hawleyite (cadmium sulfide) by DFT-HSE06 => formation energy -0.77 eV/atom; vs lab value: formation enthalpy = -147.6 kJ/mol (powder, 298 K, oxide melt drop solution calorimetry)
In4Bi3As (space group P-43m), wavelength: 532, thickness: 10 by DFT-PBEsol (remark: only rough, in a semimetal) => ratio of the second-greatest to the greatest of the three principal plasma energies 1
indium vanadium oxide (In3VO6) (space group Ia-3, cubic), gap: own, wavelength: 589, thickness: 50 by r²SCAN+U with independent particles and r²SCAN+U's gap, at long wavelengths => long-wave refractive index by independent particles 2.13, long-wave birefringence by independent particles 0.000
Pb2ZrTiO6 (PZT 50/50) (space group P4mm, tetragonal) by DFT-r2SCAN => net magnetic moment 0.00 μB/atom